DFT results

Task: estimate the PBE+D3(BJ) result for CsCl-type CsBr [Pm-3m, cubic].
Answer: calculated Eg (direct) 4.488 eV
In the lab, it shows a band gap of 7.3 eV.

Q: What does PBE+D3(BJ) give for CdK₂H₂Br₂ [P4/mmm, tetragonal]?
A: The cell volume per atom is 24.7 Å3/atom.

Task: estimate the PBE+D3(BJ) result for Ti2VMoS8 [P3m1].
Answer: crystal density 3.930 g/cm³, ⟨dNN⟩ 2.398 Å, a-axis length 3.222 Å, c-axis lattice parameter 23.45 Å and average nearest-neighbor distance at the 6-coordinate V site 2.368 Å

Task: estimate the MACE-MPA-0 (machine-learned potential) result for ordered CdHf₀.₅Ti₀.₅O₃ [R3, rhombohedral].
Answer: elastic stiffness constant C44 32.88 GPa, Poisson's ratio (Hill) 0.337, polycrystalline P-wave velocity 4.886 km/s, aggregate shear-wave velocity VS 2.420 km/s and Debye characteristic temperature from elastic data 342.5 K

Task: estimate the DFT-r2SCAN result for stishovite (SiO2) [P42/mnm] (remark: doubtful: it includes the strain energy of another functional's geometry).
Answer: energy relative to anatase -72.71 meV/atom

Q: What does MACE-MPA-0 (machine-learned potential) give for SnPtCdLi [F-43m, cubic]?
A: The bulk modulus B0 is 83 GPa.

Q: What does DFT-PBEsol give for SnCd₂Pb₂Te₅ [R3m, rhombohedral] (-0.75% biaxial strain in the (0001) plane)?
A: The strain energy is 0.781 meV/atom and the mean in-plane stress σ∥ (positive = tensile) is -0.512 GPa.

Task: estimate the DFT-PBE result for Pb₂AsVO₆ [P4/mmm, tetragonal].
Answer: DOS at the Fermi level 0.237 states/eV per atom, spin polarisation of the electronic states near the Fermi level 65.93 % and largest on-site spin moment 1.080 μB

Q: What does revPBE give for BiFeS3 [R3m] (at 4 GPa) (remark: doubtful)?
A: The net magnetic moment μ is 0.42 μB per atom.

Task: estimate the PET-OMat-S (machine-learned potential) result for Ni4GeSi3 [Cmc21] (remark: doubtful: it relaxed to a cell whose proportions differ from the given one's by over 8%).
Answer: G_VRH 61.03 GPa, Young's modulus E in the Hill approximation 161.9 GPa, Poisson's ratio (Hill) 0.326, polycrystalline P-wave velocity 6.029 km/s, aggregate shear-wave velocity VS 3.062 km/s and Debye characteristic temperature from elastic data 440.4 K

Q: What does rev-vdW-DF2 give for α-MoB?
A: The calculated energy band gap is 0.00 eV.
When it is measured, the band gap is 0 eV (α, metallic, no gap).

Task: estimate the r2SCAN+SOC result for MoWTaN₃ [P-6m2, hexagonal].
Answer: near-Fermi-level density of states (DOS, window half-width ≈ 0.4 eV) 0.429 states/eV per atom

Q: What does DFT-PBE give for ordered In₀.₄Ga₀.₆As [C2, monoclinic]?
A: The G_VRH is 32.63 GPa, the Young's modulus E in the Hill approximation is 81.71 GPa, the Poisson's ratio (Hill) is 0.252, the HV (empirical estimate) is 4.927 GPa, the polycrystalline P-wave velocity is 4.347 km/s and the aggregate shear-wave velocity VS is 2.503 km/s.

Task: estimate the PET-OMat-S+D3(BJ) (machine-learned potential) result for ordered In₀.₅Al₀.₅Sb [P3m1, trigonal].
Answer: bulk modulus B0 46 GPa

Q: What does MACE-MPA-0+D3(BJ) (machine-learned potential) give for antimonselite (Sb₂Se₃) (+3% biaxial strain in the (100) plane, other dimensions held)?
A: The strain energy is 10.61 meV/atom and the mean in-plane stress σ∥ (positive = tensile) is 1.945 GPa.

Q: What does DFT-PBE give for AlPtMo₃Nb₃ [R3, rhombohedral]?
A: The cell volume per atom is 16.4 Å3/atom.

Q: What does DFT-PBE give for a sheet of WMo3SSe7 (-2% biaxial strain in its plane) (remark: doubtful)?
A: The IP is 5.31 eV.

Q: What does SevenNet-l3i5 (machine-learned potential) give for HInO2 [Pa-3] (started as P213)?
A: The energy per atom referenced to the Pmn21 structure is 44.20 meV/atom.

Q: What does PET-OMat-S (machine-learned potential) give for Hf₅SiN₈ [F-43m, cubic]?
A: The cell volume per atom is 12.5 Å3/atom.

Task: estimate the DFT-PBEsol result for FeScLa₂O₆ [Pm, monoclinic].
Answer: formation energy per atom -2.97 eV atom⁻¹

Task: estimate the rVV10 result for SnO [Pmn2₁, orthorhombic] (+2.4% biaxial strain in the (010) plane).
Answer: strain energy 4.435 meV/atom and mean in-plane stress σ∥ (positive = tensile) 1.411 GPa

Q: What does DFT-PBE give for wurtzite CdTe [P63mc] (started as wurtzite)?
A: The bulk modulus B0 is 36 GPa.
In experiments on CdTe (zincblende, F-43m), the bulk modulus is 42 GPa.

Task: estimate the SevenNet-l3i5 (machine-learned potential) result for ordered Hf₀.₄Zr₀.₆O₂ [I4/mmm, tetragonal] (+1.5% biaxial strain in the (001) plane).
Answer: cell volume per atom 11.5 Å3/atom

Q: What does r2SCAN+rVV10 give for In₃P₂Sb [Imm2, orthorhombic] (remark: doubtful: it includes the strain energy of another functional's geometry)?
A: The formation energy per atom is -0.27 eV atom⁻¹.

Q: What does rSCAN give for wurtzite BeSe (remark: doubtful: it includes the strain energy of another functional's geometry)?
A: The formation energy per atom is -0.95 eV atom⁻¹.

Task: estimate the PBE+D4 result for Cd₂Sb₂Te₅ [P-3m1, trigonal] (remark: doubtful: it includes the strain energy of another functional's geometry).
Answer: formation energy per atom -0.21 eV atom⁻¹

Task: estimate the DFT-PBE result for ZnGaInO₄ [R3m, rhombohedral] (-0.8% biaxial strain in the (0001) plane).
Answer: a-axis length 3.329 Å, c-axis lattice parameter 26.30 Å, crystal density 6.193 g/cm³, ⟨dNN⟩ 2.005 Å, shortest center-to-vertex distance in the Zn coordination polyhedron 1.994 Å and longest Zn–neighbour distance in the first coordination sphere 2.013 Å
Experiment gives ZnGaInO4 (R-3m) a density of 6.1 g/cm³ (single crystal, epitaxial film, X-ray reflectivity).

Task: estimate the DFT-PBEsol result for Hf6NbC4N3 [R3m] (-2% biaxial strain in the (11-20) plane).
Answer: near-Fermi-level density of states (DOS, window half-width ≈ 0.4 eV) 0.211 states/eV per atom, strain energy 17.41 meV/atom and mean in-plane stress σ∥ (positive = tensile) -12.26 GPa

Q: What does GFN1-xTB (tight binding) give for SnGe2 [P-6m2] (+2% biaxial strain in the (0001) plane)?
A: The cell volume per atom is 27.7 Å3/atom.

Task: estimate the r2SCAN+D3(BJ) result for ordered MoS₀.₅Se₁.₅ [Imm2, orthorhombic].
Answer: cell volume per atom 19.8 Å3/atom

Task: estimate the DFT-PBEsol result for A15 PtNb₃ (at 6 GPa).
Answer: cell volume per atom 16.4 Å3/atom
Experiment gives PtNb3 (Pm-3n) at ambient pressure a volume of 16.96 Å³/atom (diffraction).

Q: What does optB86b-vdW give for NbBiPb₂O₆ [P4/mmm, tetragonal]?
A: The near-Fermi-level density of states (DOS, window half-width ≈ 0.2 eV) is 0.193 states/eV per atom.